First-principles data

monoclinic AsSe (#14), P = 6 GPa by PET-OMAD-S+D3(BJ) (machine-learned potential) => volume 19.6 A^3/atom; vs experimental value: AsSe (P21/c) at ambient pressure: volume 26.63 Å³/atom (diffraction)
orthorhombic SiPtGe (#62) by PBEsol => formation energy from the elements -0.31 eV/atom
Mg3Ru2In2 (R-3m) by MACE-MPA-0 (machine-learned potential) => formation energy from the elements -0.09 eV/atom
cubic PdAu (#221) by r2SCAN => unit-cell parameter a 3.197 Å, ρ 15.42 g/cc, average nearest-neighbor distance 2.768 Å
cubic MnAg2Sn (#225), lattice fixed to that of MnPd2Sn by r2SCAN => average nearest-neighbor distance 2.769 Å, mean Ag-site bond distance (CN = 8) 2.769 Å
monoclinic Al3BNP3 (#8), ε_biax = -1% in the (010) plane by r2SCAN => 50th-percentile optical transition energy 5.416 eV, energy difference ΔE with respect to the unstrained lattice 2.666 meV/atom, average in-plane stress (σxx + σyy)/2 (tensile > 0) -2.693 GPa
rhombohedral Li2CaMgBr6 (#146) by vdW-DF => volume 28.1 A^3/atom
tetragonal MgAg2SnS4 (#121) by WC => volume 23.7 A^3/atom
tetragonal Cr3Al4 (#139) by PBEsol => volume 13.2 A^3/atom
CsGeTaS5 (P-1) by r2SCAN (remark: doubtful) => mh* (harmonic average over directions) 1.107 m_0
SrAgO2 (P4/mmm) by LDA+U => volume 14.0 A^3/atom
cubic ErNiAs (#216) by HSE06 => volume 18.2 A^3/atom
AsSb2Te4 (R-3m) by optB86b-vdW (remark: doubtful: it includes the strain energy of another functional's geometry) => formation energy from the elements -0.03 eV/atom
monoclinic MnTiVSe4 (#8), 90-degree spiral spin configuration by PBEsol => net magnetic moment μ 0.00 μB per atom
CdHgZn2S4 (I-42m) by Stillinger-Weber (force field) (remark: without LO-TO splitting) => highest phonon wavenumber at q = 0 (without LO–TO splitting) 445 cm^-1
trigonal HfSnTe4 (#164) by r2SCAN => calculated electronic band gap 0.00 eV
triclinic C16H22Br6F2As2Sn (#2) by LDA => effective mass of electrons 1.42 m_0
orthorhombic SO2 (#41), +1.6% [100] uniaxial strain by HSE06+D3 => energy at which optical absorption first reaches 10 per micrometre 5.348 eV, reflectance at 589 nm 4.751 %, RI at 589 nm 1.558, extinction coefficient k at 589 nm 0.000, RI at 193 nm 2.174, extinction coefficient k at 193 nm 0.253; vs experimental value: SO2 (Aea2): refractive index 1.48 (film, at 670 nm, 85 K, two-angle laser interferometry)
monoclinic VSn2Se6 (#12), +3% [010] uniaxial strain by vdW-DF-C09 => density of electronic states g(E) within roughly 0.2 eV on either side of the Fermi level 0.560 states/eV per atom, spin polarization near EF 77.82 %, largest local spin magnetic moment μ_spin 1.327 μB
kravtsovite (PdAg2S) by PBEsol (remark: without LO-TO splitting) => highest phonon wavenumber at q = 0 (without LO–TO splitting) 352 cm^-1
monoclinic ZrTi2PdSi4 (#6), ε_biax = +2.4% in the (010) plane by AM05 => density of electronic states g(E) within roughly 0.2 eV on either side of the Fermi level 0.485 states/eV per atom
monoclinic CuZnGaSe3 (#9) by r2SCAN => mh* (harmonic average over directions) 0.261 m_0, total energy with respect to the Cm configuration with 71% unlike-atom pairs -1.410 meV/atom
hexagonal BaRh2Sn (#194) by r2SCAN => volume 25.3 A^3/atom
tetragonal Ti5WCo4 (#123) by EAM (force field) (remark: without LO-TO splitting) => highest phonon wavenumber at q = 0 (without LO–TO splitting) 267 cm^-1